- Pb2ZrSnO6 (space group Fm-3m): rSCAN (remark: doubtful) reciprocal of the direction-averaged inverse hole effective mass 0.820 m0
- B2PN, freestanding sheet, uniaxial strain ε_xx = +0.8%, x ∥ shortest lattice vector: GGA-PBE (remark: doubtful: the differences between the cells may be largely numerical noise or rounding) electron band mass 0.56 m0
- wurtzite SiGe (space group P63mc), +1% biaxial strain in the (0001) plane: Tersoff (force field) (remark: without LO-TO splitting) highest-frequency Γ mode without LO–TO splitting 442 cm-1 [measured: Si0.5Ge0.5 (diamond-type random alloy, Fd-3m): highest zone-centre phonon 490 cm⁻¹ (film, 300 K, Raman scattering)]
- B2 MgAg: optB88-vdW cell volume per atom 19 Å^3/atom [measured: volume 16.85 Å³/atom (diffraction)]
- Mg2Zn5O7 (space group Cm): rigid-ion Morse (force field) (remark: without LO-TO splitting) highest-frequency Γ mode without LO–TO splitting 662 cm-1
- NdBO3 (space group Pnma), at 3 GPa: GGA-PBEsol unit-cell parameter a 5.519 Å, lattice constant b 4.982 Å, c-axis length 8.066 Å, density 6.082 g cm⁻³, mean nearest-neighbour (NN) spacing 1.566 Å [measured: NdBO3 (Pnma): a = 5.735, b = 5.056, c = 8.092 Å (diffraction, on the paper's own axes)]
- Ba2Ag2PBi (space group P-6m2): SevenNet-0 (machine-learned potential) polycrystalline shear modulus in the Voigt-Reuss-Hill approximation 13.98 GPa, aggregate Young's modulus Y (VRH) 37.46 GPa, stiffness matrix element C11 66.03 GPa, stiffness matrix element C12 44.02 GPa, stiffness matrix element C13 23.16 GPa, stiffness matrix element C33 49.82 GPa
- cobalt triantimonide skutterudite: r²SCAN unit-cell parameter a 9.051 Å, density 7.600 g cm⁻³, mean nearest-neighbour (NN) spacing 2.525 Å [measured: a = 9.036 Å (skutterudite), density 7.64 g/cm³ (skutterudite)]
- SnAl2SiO6 (space group R3): vdW-DF-cx electron band mass 0.70 m0
- Sr3AlAs3 (space group Cmce), uniaxially strained by -4.5% along [100], zero transverse strain: GGA-PBE theoretical lowest direct bandgap 0.935 eV
- low-temperature phase manganese bismuth: rSCAN average DOS within approximately ±0.2 eV of the Fermi level 0.365 states/eV per atom, Fermi velocity averaged over the Fermi surface 6.833 10⁵ m/s, spin polarisation near the Fermi level 17.97 %, highest spin moment of any atom 4.050 μ_B [measured: ordered moment 3.5 μB (single crystal, for Mn, 300 K, single-crystal neutron diffraction)]
- LaYS3 (space group P3m1), +1% uniaxial strain along [11-20], other dimensions held: MACE-MPA-0+D3(BJ) (machine-learned potential) (remark: without LO-TO splitting) highest-frequency Γ mode without LO–TO splitting 282 cm-1
- CaY2CrO6 (space group R-3), -1% (0001) biaxial strain: GGA-PBEsol unit-cell parameter a 5.626 Å, c-axis length 13.43 Å, density 4.952 g cm⁻³, mean nearest-neighbour (NN) spacing 2.004 Å, shortest center-to-vertex distance in the Cr coordination polyhedron 1.912 Å, longest Cr–X distance (X = first-shell neighbor) 1.912 Å
- HfZrTiN3 (space group P3m1), -1% uniaxial strain along [0001]: GGA-PBE mean lateral strain ε_lat 0.300 %
- PdPtSe2S2, freestanding sheet: PET-OMAD-S+D3(BJ) (machine-learned potential) lowest zone-center optical phonon frequency (negative if imaginary) 94.81 cm-1
- tetragonal lanthanum oxychloride, -1.5% (001) biaxial strain: CHGNet 0.3.0+D3(BJ) (machine-learned potential) cell volume per atom 19 Å^3/atom [measured: unstrained LaOCl (P4/nmm): volume 19.47 Å³/atom (293 K, diffraction)]
- TiMoAl6 (space group P4/mmm), -3.6% (001) biaxial strain: GGA-PBEsol cell volume per atom 14 Å^3/atom
- Cu2CdSnO4 (space group C2/m): MACE-MPA-0 (machine-learned potential) cell volume per atom 15 Å^3/atom
- CaPbTe2 (space group P4/mmm): PBE0@PBE theoretical VBM–CBM gap 2.0 eV
- Si3C2 (space group Imm2), pressurized to 20 GPa: GFN1-xTB (tight binding) average DOS within approximately ±0.2 eV of the Fermi level 0.252 states/eV per atom
- Mg4SSeTe2 (space group Cm): PET-OMAD-S (machine-learned potential) bulk modulus B 41 GPa
- SrZrNi4P4 (space group C2/m), -0.5% (100) biaxial strain: GGA-PBEsol unit-cell parameter a 10.11 Å, lattice constant b 3.791 Å, c-axis length 7.638 Å, density 6.576 g cm⁻³, mean nearest-neighbour (NN) spacing 2.342 Å, shortest center-to-vertex distance in the Sr coordination polyhedron 2.957 Å
- Ag2CoSn (space group Fm-3m): GGA-PBEsol cell volume per atom 16 Å^3/atom
- ordered Si0.5Ge2.5N4 (space group Pm), +0.8% (001) biaxial strain: PET-OMat-S (machine-learned potential) cell volume per atom 12 Å^3/atom